Calculated properties

At the HSE06 level, a neutral Al interstitial in In3AlP4 in I-42m (32-atom cell) shows a theoretical widest band gap in the vicinity of the Fermi level of 0.998 eV and a theoretical ε(lowest unoccupied) − ε(highest occupied) of 0.000 eV. Experiment gives In3AlP4 (alloy, P63mc) a band gap of 2.05 eV (nanostructure, 300 K, cathodoluminescence).
According to LDA, Sn5O6 in P21/c, no. 14 has a theoretical widest band gap in the vicinity of the Fermi level of 1.505 eV and a theoretical ε(lowest unoccupied) − ε(highest occupied) of 1.505 eV.
According to r²SCAN, Cr_Mn in MnFrF3 in Pm-3m, no. 221 (substituted fraction x = 1/6) has a theoretical widest band gap in the vicinity of the Fermi level of 1.988 eV and a theoretical ε(lowest unoccupied) − ε(highest occupied) of 1.988 eV.
According to PBEsol, Xe_i^{×} in CaCsN3O6 in R3, no. 146 (supercell size: 44 atoms) has a theoretical widest band gap in the vicinity of the Fermi level of 2.192 eV and a theoretical ε(lowest unoccupied) − ε(highest occupied) of 2.192 eV.
At the M11 level, S_Se^{×} in Ga2Na2O2SSe in Pm, no. 6 (supercell size: 32 atoms) shows a theoretical widest band gap in the vicinity of the Fermi level of 8.042 eV and a theoretical ε(lowest unoccupied) − ε(highest occupied) of 8.042 eV.
According to HSE06, In4Ga2P3As3 in Pm has a theoretical widest band gap in the vicinity of the Fermi level of 0.887 eV and a theoretical ε(lowest unoccupied) − ε(highest occupied) of 0.887 eV.
At the HSE06 level, Mg_i^{×} in Zn3Cd2Mg2S7 in P1, no. 1 (supercell size: 28 atoms) shows a theoretical widest band gap in the vicinity of the Fermi level of 1.938 eV and a theoretical ε(lowest unoccupied) − ε(highest occupied) of 1.938 eV.
At the N12 level, Si substituting for N (site 2 of 3) in Zn3MoN4 in Pmn21 (1 in 16) (remark: doubtful) shows a theoretical widest band gap in the vicinity of the Fermi level of 0.651 eV.
At the PBEsol level, Se substituting for V in YVO4 in I41/amd (1 in 6) (remark: doubtful: the moment doesn't fit the electron count, so bands are partly filled on this k-mesh) shows a theoretical widest band gap in the vicinity of the Fermi level of 2.103 eV and a theoretical ε(lowest unoccupied) − ε(highest occupied) of 0.000 eV. As measured, undoped YVO4 (zircon, I41/amd) has a band gap of 3.8 eV (single crystal, optical absorption and reflectance).
At the r²SCAN0 level, ZrMgGe2O7 in C2, no. 5 shows a theoretical widest band gap in the vicinity of the Fermi level of 7.207 eV and a theoretical ε(lowest unoccupied) − ε(highest occupied) of 7.207 eV.
According to PBEsol, ordered CdS0.5Te0.5 in Cm, no. 8 has a theoretical widest band gap in the vicinity of the Fermi level of 0.438 eV and a theoretical ε(lowest unoccupied) − ε(highest occupied) of 0.438 eV.
According to HSE06, Al3As2Sb in Pm has a theoretical widest band gap in the vicinity of the Fermi level of 1.557 eV and a theoretical ε(lowest unoccupied) − ε(highest occupied) of 1.557 eV.
According to HSE06, a neutral Cd vacancy (site 2 of 4) in PbCd7S8 in Amm2 (32-atom cell) (remark: doubtful: the run may have ended in a false, metastable or unconverged electronic or spin state) has a theoretical widest band gap in the vicinity of the Fermi level of 1.287 eV and a theoretical ε(lowest unoccupied) − ε(highest occupied) of 0.000 eV.
According to DD-RSH-CAM, YBaSe2F in P4/mmm, no. 123 has a theoretical widest band gap in the vicinity of the Fermi level of 2.913 eV and a theoretical ε(lowest unoccupied) − ε(highest occupied) of 2.913 eV.
According to DD-RSH-CAM, Sn_Ca in Al2CaO4 in P21/m, no. 11 (substituted fraction x = 1/4) has a theoretical widest band gap in the vicinity of the Fermi level of 5.850 eV and a theoretical ε(lowest unoccupied) − ε(highest occupied) of 5.850 eV.
At the HSE06 level, Ge_In (site 2 of 2) in AlGaIn4N6 in R3, no. 146 (substituted fraction x = 1/8) shows a theoretical widest band gap in the vicinity of the Fermi level of 1.089 eV and a theoretical ε(lowest unoccupied) − ε(highest occupied) of 0.000 eV.